Computed values

CaBi2O4 [C2/m] / AM05 (remark: doubtful: it includes the strain energy of another functional's geometry) / formation energy -1.80 eV per atom
SiGeO4 [P2221], (2+2) SL / r2SCAN / electron effective mass 0.58 electron masses
reidite (zirconium(IV) silicate) / r2SCAN / median energy of the optical transitions 9.847 eV
IrRhSi2 [Pmn21], (2+2) SL / r2SCAN / mean distance from Rh to its 6 nearest neighbours 2.456 Å
La2AgAuO4 [P2], (2+2) SL / PBEsol / hole mass (harmonic mean over directions) 0.693 m_e
TaNbTe4 [P3m1], (4+4) SL / rVV10 / volume 27.9 Å³ per atom
MgYCuAsP [P3m1], (2+2) SL / r2SCAN / bulk modulus 81 GPa
Li2Se2AsPS2 [Pm], (3+3) SL / PET-MAD-S 1.6 (machine-learned potential) / formation energy -0.67 eV per atom
anatase-type zirconium(IV) oxide / PBEsol / calculated band gap 3.89 eV; vs measured: ZrO2 (phase not stated): band gap = 5.8 eV (gate oxide)
B19 TiAu [Pmma] / r2SCAN (remark: doubtful) / volume 16.9 Å³ per atom; vs measured: TiAu (Pm-3m): volume = 17.23 Å³/atom (diffraction)
Ta3Nb3Pt2 [R32], (1+1) SL / TASK / calculated band gap 0.00 eV
Zn2SiGeP2Sb2 [P1], (3+3) SL / MACE-MPA-0 (machine-learned potential) / volume 23.8 Å³ per atom
Ca2MoWO8 [I-4], (1+1) SL / SCAN (remark: doubtful: it includes the strain energy of another functional's geometry) / formation energy -2.84 eV per atom
SrZn2Bi2 [I4/mmm] / HSE06 / calculated band gap 0.00 eV
Re2S2TeSe [Imm2], (1+1) SL / PET-MAD-S 1.6 (machine-learned potential) / shear modulus (Hill average) 47.71 GPa / Young's modulus (Hill average) 120.4 GPa / highest zone-centre vibration of the computed cell 409.4 cm⁻¹ / Poisson's ratio (Hill average) 0.261 / longitudinal speed of sound in a polycrystal 4.080 km/s / transverse speed of sound in a polycrystal 2.319 km/s
Rh8CuNi [P4/mmm], (1+1) SL / MACE-MPA-0 (machine-learned potential) / shear modulus (Hill average) 114.8 GPa / Young's modulus (Hill average) 297.2 GPa / Poisson's ratio (Hill average) 0.294 / longitudinal speed of sound in a polycrystal 5.857 km/s / transverse speed of sound in a polycrystal 3.164 km/s / elastic Debye temperature 439.6 K
AgCu6In [P-6m2] / r2SCAN+D3(BJ) (remark: doubtful: it includes the strain energy of another functional's geometry) / formation energy 0.04 eV per atom
TiNbCoNiCu2 [P3m1], (1+1) SL / MACE-MPA-0 (machine-learned potential) / volume 13.3 Å³ per atom
Fe2Pd4CuAg [P4/mmm], 1 + 1 superlattice / r2SCAN / magnetic moment 0.97 μB per atom
LiIr2Sn2 [Pmmn] / r2SCAN / formation energy -0.31 eV per atom
Cu3AsS4 [P-43m] / mTASK / density of states within about 0.4 eV of the Fermi level 0.276 states/eV per atom
Li2TiCrSe4 [P2/m] / MN15-L / magnetic moment 0.50 μB per atom
CdHgSe2 [P4/nmm], (2+2) SL / CHGNet 0.3.0 (machine-learned potential) / volume 25.5 Å³ per atom
inverse Heusler Fe2CoSi / r2SCAN / formation energy -0.33 eV per atom